r²SCAN gives trigonal ZrNbCAs in P-3m1 (P-3m1 ordering, 15% unlike pairs) an average volume per atom of 15.3 Å^3/atom.
r²SCAN predicts that cubic Au6BBi2 in Fm-3m has an average volume per atom of 19.1 Å^3/atom.
LDA gives tetragonal LaNi2Sb2 in I4/mmm an average volume per atom of 19.4 Å^3/atom.
r²SCAN predicts that InAl2P2As in Imm2 has an average volume per atom of 22.9 Å^3/atom.
As measured, UPb3 (Pm-3m) has a volume of 27.49 Å³/atom (diffraction). PBEsol predicts that tetragonal UPb3 in P4/mmm has an average volume per atom of 26.6 Å^3/atom.
LDA gives FePdS2 in P-6m2 (-1% uniaxial strain along [0001]) (remark: doubtful) an average volume per atom of 14.1 Å^3/atom.
GFN1-xTB (tight binding) gives Pb5Sn2Te7 in Immm an average volume per atom of 28.6 Å^3/atom.
SevenNet-l3i5 (machine-learned potential) predicts that Hf3Ta2RuN6 in P3m1 has an average volume per atom of 11.3 Å^3/atom.
PET-OMat-S (machine-learned potential) gives rhombohedral NiAg2Mn2O6 in R-3 (remark: not the ground state) an average volume per atom of 11.9 Å^3/atom.
BEEF-vdW predicts that monoclinic In3GaPAs3 in Cm (ε_biax = +1% in the (001) plane) has an average volume per atom of 28.1 Å^3/atom.
As measured, C10H22MnN4O16P4 (P-1) at ambient pressure has a volume of 9.59 Å³/atom (291 K, diffraction). r²SCAN+rVV10 gives triclinic C10H22MnN4O16P4 in P-1 (at p = 2.5 GPa) an average volume per atom of 8.4 Å^3/atom.
MACE-MPA-0 (machine-learned potential) predicts that tetragonal Fe5PtCoNi3 in P4mm (ε_biax = -1.6% in the (001) plane) has an average volume per atom of 11.9 Å^3/atom.
PBEsol predicts that tetragonal Ca2HfTiO6 in I4/m (uniaxial strain ∥ [100]: +1.6%) has an average volume per atom of 12.0 Å^3/atom.
PBEsol gives cubic Pt3Al (ε_biax = -0.8% in the (110) plane) an average volume per atom of 14.4 Å^3/atom.
PET-OMat-S (machine-learned potential) predicts that SnPt2SeS2 in C2/m has an average volume per atom of 21.4 Å^3/atom.
PBEsol predicts that Ti2W5 in Fmmm (-0.75% biaxial strain in the (001) plane) has an average volume per atom of 15.6 Å^3/atom.
MS0 predicts that trigonal Cd5HgS5Te in P3m1 has an average volume per atom of 27.1 Å^3/atom.
EAM (force field) predicts that monoclinic Ni7PtAl4 in Pm (remark: doubtful: it relaxed to a cell whose proportions differ from the given one's by over 8%) has an average volume per atom of 12.9 Å^3/atom.
r²SCAN gives rhombohedral AgLaO2 in R-3m an average volume per atom of 19.4 Å^3/atom.
PET-MAD-S 1.6+D3(BJ) (machine-learned potential) predicts that rhombohedral Te2Se in R3m (at p = 0.5 GPa) has an average volume per atom of 30.1 Å^3/atom.
PBEsol gives monoclinic CrRu2Rh6 in C2/m (ε_biax = +2.4% in the (001) plane) an average volume per atom of 13.7 Å^3/atom.
As measured, WS2 (R3m) at ambient pressure has a volume of 17.74 Å³/atom (diffraction). PET-OMat-S+D3(BJ) (machine-learned potential) gives WS2 in P-6m2 (at 1 GPa) an average volume per atom of 17.7 Å^3/atom.
PBEsol predicts that trigonal HfZr3Pb2As2 in P3m1 has an average volume per atom of 22.1 Å^3/atom.
r²SCAN gives Ta3Pt2Ni in P21/m an average volume per atom of 16.2 Å^3/atom.
LDA predicts that orthorhombic Pb2SnTi3O9 in Cmmm has an average volume per atom of 11.8 Å^3/atom.
SevenNet-l3i5 (machine-learned potential) predicts that tetragonal MnFeCoPt in I-4m2 (remark: not the ground state; doubtful: it relaxed to a cell whose proportions differ from the given one's by over 8%) has an average volume per atom of 12.5 Å^3/atom.
PBEsol gives orthorhombic Cd2ZnSSe2 in Cmc21 (uniaxial strain ∥ [100]: +1.2%) an average volume per atom of 25.0 Å^3/atom.
PBEsol gives tetragonal FePt3Mg2 in P4/mmm an average volume per atom of 14.8 Å^3/atom.
PBEsol predicts that In3Ga2P2As3 in Imm2 (-3.6% biaxial strain in the (010) plane) has an average volume per atom of 23.7 Å^3/atom.
As measured, Ni2Si (P63/mmc) has a volume of 10.51 Å³/atom (diffraction). SevenNet-0 (machine-learned potential) gives hexagonal Ni2Si an average volume per atom of 10.9 Å^3/atom.
r²SCAN+D3(BJ) gives SbNO2F6 in Cmmm (at 4 GPa) (remark: doubtful: two programs disagree under rev-vdW-DF2) an average volume per atom of 11.5 Å^3/atom.
MACE-MPA-0+D3(BJ) (machine-learned potential) predicts that tetragonal Pb2HfO4 in I4/mmm (at p = 15 GPa) has an average volume per atom of 14.3 Å^3/atom.